Simulation summary

1. Sr2Ga2O5 (Immm): DFT (PBEsol) volume 20.5 Å³ per atom
2. Mn2InTaO6 (R3): DFT (r2SCAN) volume 11.8 Å³ per atom
3. SbTeSe3 (P21/m), at 6 GPa: DFT (r2SCAN) volume 25.0 Å³ per atom
4. Ca5Pb4Al (P4/mmm), at 0.5 GPa: PET-MAD-S 1.6 (machine-learned potential) (remark: doubtful: it relaxed to a cell whose proportions differ from the given one's by over 8%) volume 28.6 Å³ per atom
5. Pt5Ag3 (Amm2), +1% biaxial strain in the (001) plane: PET-OMat-S (machine-learned potential) volume 16.4 Å³ per atom
6. AgIn2AsS4 (Pmn21): MACE-MPA-0 (machine-learned potential) (remark: doubtful: it relaxed to a cell whose proportions differ from the given one's by over 8%) volume 23.7 Å³ per atom
7. Fe7InN2 (P4/mmm): SCAN (remark: doubtful) volume 11.4 Å³ per atom
8. AlGa3AsSb3 (P3m1): PET-OMat-S (machine-learned potential) volume 28.6 Å³ per atom
9. Sc4PdAu2Ga (R-3m): r²SCAN-L volume 19.0 Å³ per atom
10. AgInSn (P4mm), at 4 GPa: DFT (r2SCAN) volume 21.8 Å³ per atom
11. MnNi (Cmmm): PET-OMat-S (machine-learned potential) volume 11.4 Å³ per atom [expt.: MnNi (P4/mmm): volume 11.89 Å³/atom (diffraction)]
12. BaPbTa2Se6 (P4/mmm): DFT (PBEsol) volume 25.4 Å³ per atom
13. ZnMoF6 (R-3): DFT (PBEsol) volume 13.3 Å³ per atom
14. CoIn3 (P42/mnm): DFT (PBEsol) volume 20.1 Å³ per atom [expt.: volume 20.68 Å³/atom (diffraction)]
15. HfSiO4 (hafnium orthosilicate) (Cmmm): MACE-MPA-0 (machine-learned potential) volume 10.2 Å³ per atom [expt.: HfSiO4 (I41/amd): volume 10.73 Å³/atom (diffraction)]
16. PbCd2S3 (P3m1): hybrid DFT (HSE06) volume 28.5 Å³ per atom